DFT results

| Crystal | Symmetry | System | Functional | Remark | Result | measured |
|---|---|---|---|---|---|---|
| wurtzite indium nitride | - | - | HSE06+D3(BJ) | - | calculated Eg 0.6 eV | band gap = 0.67 eV (direct) |
| (101̄0)-oriented VMoN₂ surface | P3̄m1, trigonal | d_slab = 4.8 Å | PBEsol | - | mean density of states in a window of roughly ±0.2 eV centred on EF 0.557 states/eV per atom | - |
| (112̄0)-oriented TiCoNi₂Al₂ surface | P3m1, trigonal | d_slab = 6.2 Å | PBE | - | mean nearest-neighbour (NN) spacing 2.453 Å; height difference between the highest and lowest nuclei in the film 4.235 Å; shortest interatomic contact 2.371 Å | - |
| TaWS₄ | Pmma, orthorhombic | 2D form, 4 layers thick | PBE+rVV10L | - | mean density of states in a window of roughly ±0.2 eV centred on EF 0.438 states/eV per atom | - |
| Ag₂O₃ (silver(III) oxide) | Fdd2, orthorhombic | (010) surface, d_slab = 9.7 Å | r²SCAN | - | calculated lowest direct bandgap 0.504 eV | - |
| SnGe₇ | R3m, rhombohedral | Bi_{Sn}, 1-in-4 replacement | PBEsol | - | unit-cell edge length a 4.111 Å; unit cell dimension c 40.50 Å; average nearest-neighbor distance at the 4-coordinate dopant site 2.711 Å; change in average atomic volume 1.359 % | - |
| MnNi₂In | Fm3̄m, cubic | - | PBE | - | atomic volume 14 Å³/atom | volume = 13.96 Å³/atom (diffraction) |
| rock-salt zinc oxide | - | - | HSE06@PBE | - | calculated Eg 2.7 eV | ZnO (hexagonal, P63mc): band gap = 3.3 eV |
| Sc₂Au₂SnGe | P4̄m2, tetragonal | Mg_{Sc} (site 2 of 2), 1-in-8 replacement | MACE-MPA-0 (machine-learned potential) | - | substitution energy 1.2 eV | - |
| face-centered cubic copper | - | - | PBE | - | mean density of states in a window of roughly ±0.4 eV centred on EF 0.294 states/eV per atom | - |
| CdMg₃SeS₃ | Pmm2, orthorhombic | - | PBEsol | doubtful | hole eff. mass (directional harmonic avg.) 0.766 m_e | - |
| HfTi5N6 | C2/m | - | PBEsol | - | calculated Eg 0.0 eV | - |
| (001)-oriented cotunnite lead fluoride surface | - | d_slab = 11.7 Å | RPBE | - | CBM depth below vacuum 2.0 eV | - |
| PdAuIn₈ | C222, orthorhombic | - | MACE-MPA-0 (machine-learned potential) | - | shear modulus (VRH average) 6.78 GPa; Young's modulus E in the Hill approximation 19.32 GPa; maximum zone-centre phonon frequency ω_max of the modelled cell 141.4 cm⁻¹; E_mix (ref. AuIn₄ and PdIn₄, both Ccce) -1.317 meV per atom; Hill-averaged Poisson ratio 0.424; longitudinal acoustic velocity (polycrystalline average) 2.523 km s⁻¹ | - |
| (112̄0)-oriented Li₂BiNbO₆ surface | R3̄, rhombohedral | d_slab = 7.7 Å | MACE-MPA-0 (machine-learned potential) | - | surface energy σ 0.7 J/m^2 | - |
| TaNbWSe5S | Cm | - | PBE+D3(BJ) | - | calculated density 8.053 g/cm³; mean nearest-neighbour (NN) spacing 2.520 Å; unit-cell edge length a 15.85 Å; b-axis lattice constant 3.355 Å; unit cell dimension c 7.325 Å; conventional unit cell angle β 110.5 ° | - |